DFT results

We ran GGA-PBEsol on YBiO3 [R3c] and found that its cell volume per atom is 15.4 Å³ per atom. When HgTl2PbBr4 [C2/m] is calculated with PET-OMat-S (machine-learned potential), the cell volume per atom is 37.2 Å³ per atom. We ran TPSS on hexagonal LiCaP [P6₃/mmc, #194] and found that its cell volume per atom is 19.2 Å³ per atom. When NiAs-type SnCu [P6₃/mmc, #194] is calculated with HSE, the cell volume per atom is 18.9 Å³ per atom. Measurements on it find a volume of 19.33 Å³/atom (diffraction). When Cd4Mg2Se3STe2 [C2] is calculated with r²SCAN, the cell volume per atom is 29.5 Å³ per atom. We ran PET-OMAD-S (machine-learned potential) on monoclinic Li₃BrICl [Cc, #9] (+0.75% (100) biaxial strain) and found that its cell volume per atom is 25.3 Å³ per atom. When triclinic In₂Si₄O₁₁ [P1̄, #2] is calculated with MACE-MPA-0+D3(BJ) (machine-learned potential), the cell volume per atom is 14.9 Å³ per atom. We ran N12-SX on monoclinic In₃GaP₃As [Pm, #6] (under 6 GPa pressure) and found that its cell volume per atom is 23.0 Å³ per atom. We ran GGA-PBEsol on tetragonal LaAlPAs [P4̄m2, #115] and found that its cell volume per atom is 28.3 Å³ per atom. We ran AM05 on tetragonal Zr₂PdAuCu₂In₂ [P4̄m2, #115] and found that its cell volume per atom is 17.1 Å³ per atom. We ran AM05 on Nb2Ir3 [Immm] and found that its cell volume per atom is 15.3 Å³ per atom. We ran r²SCAN on tetragonal ordered GeS₀.₅Se₀.₅ [I4̄2d, #122] and found that its cell volume per atom is 25.6 Å³ per atom.